First-principles data

At the r²SCAN+D3 level, antimonselite (Sb2Se3) (remark: of the electrons alone, at long wavelengths) shows a refractive index of 3.87 and a birefringence of 1.11. As measured, it has a refractive index of 4.939 (at 800 nm, crystalline state, ellipsometry).

According to GGA-PBEsol, Ti3SiC2 (P6_3/mmc, no. 194) has an elastic constant C33 of 372 GPa, an elastic constant C44 of 164 GPa and an elastic constant C66 of 146 GPa.

At the r²SCAN+rVV10 level, grossite CaAl4O7 shows an energy of formation of -3.35 eV per atom. Measurements on it find a formation enthalpy of -4023.8 kJ/mol (298 K).

At the revPBE level, β-tungsten oxide (W10O29) shows a volume of 14.4 Å³ per atom. As measured, W10O29 (P2/m) has a volume of 13.67 Å³/atom (diffraction).

According to HSE06 hybrid DFT, InF3 (R-3c, no. 167) has a theoretical band gap of 6.32 eV. Experiment gives it a band gap of 8.2 eV.

At the vdW-DF2 level, orthorhombic LaScO3 shows a volume of 14.2 Å³ per atom. When LaScO3 (Pnma) is measured, the volume is 13.31 Å³/atom (diffraction).

According to QSGW with the vertex, anti-La2O3-type Mg3Sb2 (structure relaxed with r2SCAN+rVV10) has a theoretical band gap of 0.96 eV. Measurements on it find a band gap of 0.82 eV (hexagonal).

According to optB86b-vdW, antifluorite Rb2S (Fm-3m, no. 225) has an energy of formation of -1.11 eV per atom. Measurements on it find a formation enthalpy of -361 kJ/mol, or -1.25 eV/atom (298 K).

At the MACE-MPA-0 (a learned potential that was trained on PBE), at its own relaxed structure and not DFT's level, ErPt3 (Pm-3m) shows an energy of formation of -1.07 eV per atom. In the lab, ErPt3 (Pm-3m) shows a formation enthalpy of -370 kJ/mol (give or take 0.019, by direct synthesis calorimetry).

At the LAK level, Tl2Hg3Te4 (C2/c, no. 15) shows a lattice constant a of 13.658 Å, a lattice constant b of 7.509 Å, a lattice constant c of 15.221 Å and a cell angle β of 117.09 degrees.

According to an optimally tuned hybrid with spin-orbit coupling, Hg3AsS4Cl (P6_3mc, no. 186) (at the r2SCAN geometry) has a theoretical least direct gap of 3.03 eV.

According to r²SCAN+D4, half-Heusler ZrNiSn (F-43m) has a volume of 18.9 Å³ per atom. In the lab, ZrNiSn (F-43m) shows a volume of 18.91 Å³/atom (diffraction).